Calculated properties

CsPaS3 (P63/mmc, no. 194) was studied in r²SCAN, where its cell volume per atom equals 32.5 Å^3/atom.
Zr2TiVO8 (I-42m) was studied in r²SCAN, where its E_form equals -3.24 eV atom⁻¹.
Within r²SCAN+U, LuFe2O4 (P1, no. 1) is found to have a cell volume per atom of 12.3 Å^3/atom. Measurements on LuFe2O4 (R-3m) find a volume of 12.34 Å³/atom (diffraction).
Within r²SCAN, AgTe3 (P21/c, no. 14) is found to have an E_form of 0.04 eV atom⁻¹.
BaFe2As2 (I4/mmm) was studied in r²SCAN+rVV10, where its net magnetic moment μ equals 0.00 μB/atom.
Within r²SCAN, CuAu7 (C2/m) is found to have a cell volume per atom of 17.1 Å^3/atom.
Co2NbGa (Fm-3m, no. 225) (double counting: fixed, kelvin: 600) was studied in PBEsol+DMFT at 600 K with a fixed double counting, where its magnetic-ion contribution to the states at the poorer edge of the DMFT gap (0 if there is no gap or a wide band sets it) equals 0.0 %.
BiCuF6 (R-3, no. 148) (double counting: following, kelvin: 600) was studied in PBEsol+DMFT at 600 K, paramagnetic, where its PM-state E_gap (DMFT) equals 4.3 eV, its largest dynamically screened local magnetic moment along a single axis in the paramagnetic phase (DMFT) equals 1.8 Bohr magnetons and its largest equal-time local moment ⟨m_z²⟩^(1/2) from dynamical mean-field theory (DMFT) equals 1.87 Bohr magnetons.
Within r²SCAN, RbOH·H2O (Cmc21) is found to have a ρ of 2.91 g cm⁻³ and a cohesive energy of the solid of 3.53 eV atom⁻¹.
Within the Bethe-Salpeter equation (on r²SCAN's bands), Li2CO3 (Cmc21) is found to have a Bethe-Salpeter binding energy Eb of the first singlet exciton of 3.836 eV, an energy separation from S1 to the first bright excitonic state of 2246 meV, an offset above S1 of the lowest singlet exciton that is not optically dark of 1775 meV, a total oscillator strength of the lowest bright exciton of 1.71 per nm³, an oscillator strength of the first bright exciton along its strongest polarization direction of 5.1 per nm³ and a ΔEST of 287.7 meV.
Within r²SCAN, CsMoO2N (Pbcm, no. 57) is found to have a cell volume per atom of 21.0 Å^3/atom.
Within r²SCAN, La2EuS4 (I-42d, no. 122) (remark: the magnetic order is undecided) is found to have a largest local moment of 6.79 Bohr magnetons, a magnetisation μ0M of 0.49 T and an energy by which FM order is favored over the best competing order of 1 meV per magnetic atom.